Calculated properties

Task: estimate the MACE-MPA-0 (machine-learned potential) result for Cu substituting for Co (next to 6 Co, 1 Ge and 6 Si) in Co4GeSi3 (space group R3) (1 in 16).
Answer: ΔE_sub 1.45 eV

Q: What does PBE give for monoclinic ordered AlP0.5Sb0.5 (space group Cm)?
A: The bulk modulus K is 63 GPa.

Q: What does r2SCAN give for cubic Ti4Fe3Co (space group Im-3m) (remark: doubtful: it includes the strain energy of another functional's geometry)?
A: The formation energy from the elements is -0.28 eV/atom.

Q: What does PBE give for a (11-20)-oriented surface of trigonal YScAlN3 (space group P3m1) (t_film = 4.8 Å)?
A: The E_vac − E_VBM is 3.16 eV.

Q: What does PET-OMat-S (machine-learned potential) give for a (010)-oriented surface of monoclinic ordered Sn0.5Ge0.5Se0.5Te0.5 (space group Cm) (t_film = 10.4 Å)?
A: The specific surface energy is 0.27 J/m².

Task: estimate the MACE-MPA-0 (machine-learned potential) result for As-site Ge (Ge_As) in rhombohedral ordered In0.5Al0.5P0.5As0.5 (space group R3m) (sublattice concentration 1/7).
Answer: ΔE_sub 1.09 eV

Task: estimate the PBEsol result for the (100) surface of MgCd2S3 (space group Pmn21) (8.2 Å film).
Answer: E_vac − E_VBM 6.17 eV

Task: estimate the PET-OMat-S (machine-learned potential) result for monoclinic Zr8C3N5 (space group Cm).
Answer: bulk modulus K 230 GPa

Q: What does PBEsol give for InGa3Te4 (space group I-42m)?
A: The cell volume per atom is 27.4 Å³ per atom.

Task: estimate the PBE0@PBE result for a sheet of W2S3Se (space group P2/m) (1 layer).
Answer: calculated electronic band gap 3.06 eV

Q: What does PBEsol give for B1 common salt?
A: The cell volume per atom is 22.5 Å³ per atom.
Experiment gives it a volume of 22.43 Å³/atom (298 K, diffraction).

Task: estimate the r2SCAN result for a (100)-oriented surface of tetragonal Co3Ag (space group I4/mmm) (t_film = 5.5 Å).
Answer: electron work function 4.43 eV

Task: estimate the PBE result for monoclinic YSc2GaAlN5 (space group Cm).
Answer: mh* (harmonic average over directions) 0.549 m_0

Task: estimate the PBEsol result for monoclinic MgGa2SnN4 (space group Pm).
Answer: average distance from Ga to its 4 nearest neighbors 1.985 Å

Task: estimate the BLYP result for a (11-20)-oriented surface of hexagonal tantalum monosulfide (TaS) (space group P-6m2) (t_film = 4.9 Å).
Answer: electron work function 3.27 eV

Q: What does r2SCAN give for Ge substituting for As in zinc-blende AlAs (space group F-43m) (1 in 27)?
A: The ΔE_sub is 2.27 eV.